When alpha-rhombohedral boron is calculated with DFT (PBE), the V/N is 7.2 Å^3/atom. Experimentally, B (R-3m) has a volume of 7.32 Å³/atom (diffraction).